Simulation summary

Q: What does rMS-RPBEl give for CuCa₂N₂ [C2/m, No. 12]?
A: The theoretical smallest valence-to-conduction band gap at the same k-point is 0.540 eV.

Q: What does r²SCAN give for Sn₂Pb₂MgSe₅ [R3m, No. 160] (lattice parameters set to MgCd₂Sn₂Se₅ values)?
A: The electronic DOS in a window of about ±0.2 eV centered on the Fermi energy is 0.024 states/eV per atom.

Q: What does HSE06 give for BeCaF₄ [I4₁/a, No. 88] (remark: doubtful: it includes the strain energy of another functional's geometry)?
A: The E_f is -3.8 eV/atom.

Task: estimate the CHGNet 0.3.0 (machine-learned potential) result for NbRh [P4/mmm] (+1.2% shear strain between [100] and [001]) (remark: without LO-TO splitting).
Answer: highest optical phonon frequency at Γ 129 cm⁻¹

Q: What does PET-MAD-S 1.6+D3(BJ) (machine-learned potential) give for BaMgNF [P4/nmm]?
A: The B0 is 67 GPa.

Q: What does GGA-PBEsol give for Al₅CoSc [P4/mmm, No. 123]?
A: The stiffness matrix element C33 is 213.3 GPa, the stiffness matrix element C44 is 75.59 GPa, the ν (Hill average) is 0.210, the vL (polycrystal) is 7.626 km/s, the S-wave velocity of the polycrystalline material is 4.619 km/s and the Debye temperature (elastic) is 605.5 K.

Task: estimate the HSE06+D3 result for HOF [P2₁2₁2₁, No. 19] (under 1 GPa).
Answer: theoretical VBM–CBM gap 6.4 eV

Q: What does r²SCAN give for P2Te5 [Fdd2] (remark: doubtful: it relaxed to a cell whose proportions differ from the given one's by over 8%)?
A: The E_f is 0.2 eV/atom.

Q: What does r²SCAN give for Ni₄Cr [I4/m, No. 87] (lattice parameters set to MoNi₄ values)?
A: The electronic DOS in a window of about ±0.2 eV centered on the Fermi energy is 1.313 states/eV per atom.

Task: estimate the r²SCAN result for Al₂PdAgTa₂ [C2/m, No. 12] (lattice parameters set to Ta₂CuPdAl₂ values).
Answer: theoretical VBM–CBM gap 0.0 eV

Task: estimate the GGA-PBEsol result for Ge5SSeTe3 [Cm] (remark: without LO-TO splitting).
Answer: highest optical phonon frequency at Γ 232 cm⁻¹

Task: estimate the AM05 result for Al₃PSb₂ [Imm2, No. 44].
Answer: E_f -0.2 eV/atom

Task: estimate the r²SCAN result for CuCoWTi [Pmmm, No. 47] (under uniaxial strain of -1% in the [001] direction) (remark: without LO-TO splitting).
Answer: highest optical phonon frequency at Γ 337 cm⁻¹

Q: What does HSE06 give for Ca₂NaSbO [P4/mmm, No. 123]?
A: The theoretical smallest valence-to-conduction band gap at the same k-point is 1.356 eV.

Task: estimate the PET-OMat-S (machine-learned potential) result for ferruccite (NaBF₄).
Answer: cell volume per atom 13 A^3/atom
As measured, it has a volume of 12.11 Å³/atom (diffraction).

Task: estimate the GGA-PBEsol result for PbLi₂GeSe₄ [I4̄2m, No. 121].
Answer: conduction-band effective mass 0.32 m_0